Simulation summary

* hcp Cu (space group P63/mmc), +2% biaxial strain in the (0001) plane: GGA-PBE volume 12.2 A^3/atom; vs experimental value: unstrained Cu (Fm-3m): volume 11.49 Å³/atom (180 K, diffraction)
* TiSiC2 (space group P3m1), +0.75% biaxial strain in the (0001) plane: RPBE (remark: doubtful) electron effective mass m* 0.26 m_e
* 15R-silicon carbide: DFT-LDA calculated minimum direct band gap 3.216 eV; vs experimental value: SiC (3C, F-43m): smallest direct gap 6.0 eV (298 K)
* SbTaO4 (space group Cmmm): DFT-LDA calculated band gap 0.95 eV; vs experimental value: SbTaO4 (Pna21): band gap 3.7 eV (powder, diffuse reflectance)
* LaLu2AlO6 (space group Pmn2_1): r²SCAN electron effective mass m* 0.46 m_e
* In5GaN6 (space group P31m): GFN1-xTB (tight binding) elastic constant C44 25.67 GPa, VRH Poisson's ratio 0.325, empirical-model Hv 4.804 GPa, longitudinal sound speed in the polycrystalline material 4.485 km s⁻¹, vt (polycrystal) 2.284 km s⁻¹, Debye temperature derived from elastic moduli 299.2 K
* Sn2GeSiO8 (space group P-4m2): LAK (remark: doubtful) hole effective mass mh* harmonically averaged over directions 3.443 m_e
* InAlPAs (space group Pmm2): GGA-PBEsol hole effective mass mh* harmonically averaged over directions 0.177 m_e
* Cd8Se3Te5 (space group Pm), -3.6% strain along [010], no Poisson relaxation: GGA-PBE strain energy 8.656 meV per atom, axial stress under uniaxial loading (tensile positive) -2.330 GPa
* MgCdGeSiO6 (space group R3), biaxially strained by +3% in the (0001) plane, cell otherwise fixed: GGA-PBEsol hole effective mass mh* harmonically averaged over directions 2.184 m_e, strain energy 26.43 meV per atom, average in-plane stress (tensile positive) 13.54 GPa
* BaZrPt4 (space group F-43m): GGA-PBEsol volume 18.8 A^3/atom
* TeSe (space group Imma): GGA-PBEsol volume 26.6 A^3/atom